Calculated properties

Compound, Space group, expt., Functional, Result
Cr₂VTe₄, "Cm, #8", -, r²SCAN, total DOS at the Fermi energy calculated with SOC 0.40 per eV per atom
Ag₅O₂(PO₄)₂, "P1̄, #2", -, r2SCAN shifted to the HSE06 gap, calculated absorption edge offset above E_g 0.06 eV; direct absorption edge (α = 10 μm⁻¹) 1.55 eV; coefficient of direct absorption for 589 nm light 34 per μm; photovoltaic efficiency limit of a 0.5 μm film from direct optical transitions 30.3 %
Cu₂CoF₆, "C2/m, #12", -, r2SCAN+U, V/N 12.0 Å^3/atom
ScBe₅, "P6/mmm, #191", -, r²SCAN, nearest-neighbour Be–Be distance 2.19 Å; shortest Sc–Be distance 2.62 Å
defect chalcopyrite ZnGa2Te4, I-4, "ZnGa2Te4 (alloy, I-42m): bulk modulus = 39.8 GPa (295 K, diamond-anvil X-ray diffraction to 12.1 GPa)", r2SCAN+rVV10, hydrostatic pressure coefficient of the energy gap -88.6 meV/GPa; calculated bandgap volume deformation potential α_V 3.30 eV; bulk modulus −V(∂P/∂V) 37.3 GPa
NbPt₁₂Sn₃, "P4/mmm, #123", -, r²SCAN, worst-axis resistivity scaling figure of merit ρ_0 × λ 63.9 ×10⁻¹⁶ Ω m²
CuZn₂WO₆, "P2₁/c, #14", -, r2SCAN+U, V/N 10.6 Å^3/atom
RbTl₂V₃F₁₂, "R3̄m, #166", -, HSE06, largest magnitude of the magnetisation integrated over one V-centred atomic sphere 1.52 μB
Y₅Zn₄Ga, "P4/mmm, #123", -, r²SCAN, CIE L* 77; a* value 0.00; b* value 0.00; C* value in CIELAB color space 0.00
In₃SCl₇, "P3m1, #156", -, r2SCAN+rVV10, DOS-weighted average of E − E_VBM over occupied Cl 3p states -1.86 eV
Zn(BF4)F, C2/c, -, r²SCAN, C46 -3.1 GPa
NaBiMoO₄(SO₄), "I4̄, #82", -, r²SCAN, in-plane (ab) hole effective mass 1.2 m0; hole effective mass along the c axis 4.2 m0
Y₂NiGa₂, "C2/m, #12", -, r²SCAN, C11 125 GPa; C12 55.6 GPa; C13 52.6 GPa; C22 147 GPa; C23 70.4 GPa; C33 135 GPa
RaSr2Bi2, P-3m1, -, r2SCAN+rVV10, 6s orbital population per Bi atom (occupied states) 1.8; DOS-weighted average of E − E_VBM over occupied Bi 6s states -9.22 eV; 6p orbital population per Bi atom (occupied states) 5.0; DOS-weighted average of E − E_VBM over occupied Bi 6p states -0.67 eV
PrMn₂O₅, "Pbam, #55", -, r2SCAN+U, 5d orbital population per Pr atom (occupied states) 1.2; DOS-weighted average of E − E_VBM over occupied Pr 5d states -3.22 eV; 3d orbital population per Mn atom (occupied states) 4.8; DOS-weighted average of E − E_VBM over occupied Mn 3d states -3.58 eV; 2p orbital population per O atom (occupied states) 5.0; DOS-weighted average of E − E_VBM over occupied O 2p states -2.79 eV
V₁₂NiGa₃, "Pmmm, #47", -, r²SCAN, 3d orbital population per V atom (occupied states) 4.0; band center ε_3d − E_F of occupied V states -1.59 eV; 3d orbital population per Ni atom (occupied states) 8.7; band center ε_3d − E_F of occupied Ni states -2.70 eV; 4s orbital population per Ga atom (occupied states) 1.2; band center ε_4s − E_F of occupied Ga states -7.36 eV